Simulation summary

With DFT (PBEsol), we obtain for Ga2AlP3 (I-4m2) (at 4.5 GPa) a computed Eg of 1.37 eV.
Calculations on 3R-NbS2 (R3m) (-0.5% biaxial strain in the (0001) plane) with r2SCAN+D3(BJ) yield an average DOS within approximately ±0.2 eV of the Fermi level of 0.902 states/eV per atom, an avg. Fermi velocity vF of 2.240 10⁵ m/s, an energy relative to the unstrained structure of 0.750 meV per atom and a direction-averaged in-plane stress σip (positive for tension) of -1.310 GPa.
Calculations on lithium indium aluminum selenide (Li3InAl2Se6) (I-4) with DFT (PBEsol) yield a frequency of the lowest Γ-point optical mode (negative values denote imaginary frequencies) of 42.43 cm⁻¹, an average high-frequency dielectric constant of 5.446, a long-wavelength index of refraction (isotropic average) of 2.334 and a birefringence Δn (ne − no) of 0.066.
With CHGNet 0.3.0 (machine-learned potential), we obtain for double perovskite TaLa2NaO6 (biaxial ε∥ = -2.4%, (010) plane) an energy relative to the unstrained structure of 6.883 meV per atom and a direction-averaged in-plane stress σip (positive for tension) of -3.399 GPa.
Calculations on TaHfW3 (I4mm) (on the lattice of TaNbW3) with rev-vdW-DF2 yield an average DOS within approximately ±0.2 eV of the Fermi level of 0.812 states/eV per atom.
Calculations on Sc6N3S2O (C2/m) with r2SCAN meta-GGA yield a volume of 13.3 Å3/atom.
Calculations on ScCo3B (Pm-3m) with HISS (remark: doubtful) yield a second-order elastic constant C11 of 447.2 GPa, a second-order elastic constant C12 of -58.50 GPa and a second-order elastic constant C44 of -241.3 GPa.
With HSE06 hybrid DFT, we obtain for MoGeO2 (C2/m) a volume of 11.6 Å3/atom.
Calculations on VGe2 (I4/mmm) with BEEF-vdW yield an average DOS within approximately ±0.2 eV of the Fermi level of 0.459 states/eV per atom and an avg. Fermi velocity vF of 4.604 10⁵ m/s.
Measurements on unstrained CaF2 (Fm-3m) find an exciton binding energy of 1 eV (single crystal, from exciton peak to conduction band bottom, spectra accuracy about 0.6 eV, X-ray emission/quantum yield spectra) and a refractive index of 1.43 (mean index). With HSE06+BSE, we obtain for calcium fluoride (CaF2) (Fm-3m) (under uniaxial strain of +2% in the [110] direction) a binding energy of the lowest zero-momentum exciton of 1.316 eV, a lowest dipole-allowed exciton energy of 8.293 eV and a n_BSE(589 nm) of 1.572.
Calculations on Cu3Au-type Ni3Mn (under uniaxial strain of -2% in the [110] direction) with DFT (PBEsol) (remark: without LO-TO splitting) yield an ω_max(Γ) of 313 cm⁻¹.
Calculations on HgRb2Br3Cl (Cm) (in the K2HgBr3Cl lattice) with r2SCAN meta-GGA yield an average nearest-neighbour interatomic distance of 2.867 angstrom and an average Rb-site bond length (7 nearest neighbors) of 3.375 angstrom.
Calculations on intermetallic Y2ZrAg3 (P-3m1) with PET-OMat-S (machine-learned potential) yield a volume of 22.9 Å3/atom.
With HSE06 hybrid DFT, we obtain for intermetallic NbIrCo (P63/mmc) (at 12 GPa) a computed Eg of 0.00 eV.
In experiments on unstrained BP (F-43m), the volume is 11.68 Å³/atom (diffraction). With PET-MAD-S 1.6 (machine-learned potential), we obtain for zincblende BP (F-43m) (under uniaxial strain of +2% in the [110] direction) a volume of 11.9 Å3/atom.
Calculations on intermetallic BaCaAg2Sn2 (Imm2) (biaxial ε∥ = -0.75%, (100) plane) with DFT (PBEsol) yield a frequency of the lowest Γ-point optical mode (negative values denote imaginary frequencies) of 48.93 cm⁻¹.